monoclinic C6H14Cl2N8Sn (P2_1/c) / r2SCAN+rVV10 / V/N: 11 Å3/atom [measured: volume 11.27 Å³/atom (293 K, diffraction)]
monoclinic La2Ag3SnSe6 (C2/m) / r2SCAN+rVV10 / V/N: 25 Å3/atom
orthorhombic Y3Ni3Zn (Cmcm) / DFT-r2SCAN / V/N: 19 Å3/atom
Zr4Co3Cu (Pmm2) / DFT-r2SCAN / V/N: 17 Å3/atom
orthorhombic YBi2WO8 (Cmmm) / DFT-r2SCAN / V/N: 15 Å3/atom
orthorhombic PaSe5 (Cmcm) / r2SCAN+rVV10 / V/N: 30 Å3/atom
tetragonal PdInGa4 (I4/mcm) / DFT-r2SCAN / V/N: 19 Å3/atom
tetragonal Au2Al2Bi (I4/mmm) / DFT-r2SCAN / V/N: 20 Å3/atom
monoclinic C5H5AlBr3N (P2_1/c) / r2SCAN+rVV10 / V/N: 16 Å3/atom [measured: volume 16.41 Å³/atom (123 K, diffraction)]
hexagonal LiTl3Mo2O8 (P6_3mc) / DFT-r2SCAN / V/N: 18 Å3/atom [measured: volume 17.64 Å³/atom (298 K, diffraction)]
monoclinic BaEuI4 (C2/c) / r2SCAN+rVV10 / V/N: 45 Å3/atom
cubic CaLaIn2 (Fm-3m) / DFT-r2SCAN / V/N: 30 Å3/atom
tetragonal Na2USiO6 (P4_2/m) / DFT-r2SCAN / V/N: 13 Å3/atom [measured: Na2USiO6 (I41/acd): volume 13.52 Å³/atom (diffraction)]
trigonal KTlZnF6 (P-31c) / DFT-r2SCAN / V/N: 17 Å3/atom
monoclinic CH7N9 (P2_1/c) / r2SCAN+rVV10 / V/N: 9 Å3/atom [measured: volume 9.61 Å³/atom (150 K, diffraction)]